Simulation summary

r²SCAN+D3(BJ) run on magnesium cadmium zinc telluride (MgCd2ZnTe4) [Pmm2, No. 25] finished: volume = 32.5 Å³ per atom
DFT-r2SCAN run on cesium aluminum bismuth hydride (CsAlBiH) [P3m1, No. 156] finished: volume = 30.5 Å³ per atom
DFT-HSE06 run on Sc6PdAuIn4 [I4/mmm] finished: volume = 21.3 Å³ per atom
HSEsol run on intermetallic Zr2Mo [Fmmm, No. 69] finished: volume = 19.9 Å³ per atom
DFT-r2SCAN run on intermetallic TiCu2Ga [P4/mmm, No. 123] finished: volume = 13.6 Å³ per atom
DFT (LDA) run on body-centered cubic SF6, P = 8 GPa finished: volume = 10.4 Å³ per atom; vs experiment: SF6 (C2/m) at ambient pressure: volume = 12.64 Å³/atom (diffraction)
DFT-HSE06 run on BaAg2Ga2 [I4/mmm] finished: volume = 23.9 Å³ per atom
r²SCAN+D3(BJ) run on gray As [R-3m, No. 166] finished: volume = 21.6 Å³ per atom; vs experiment: volume = 21.33 Å³/atom (78 K, diffraction)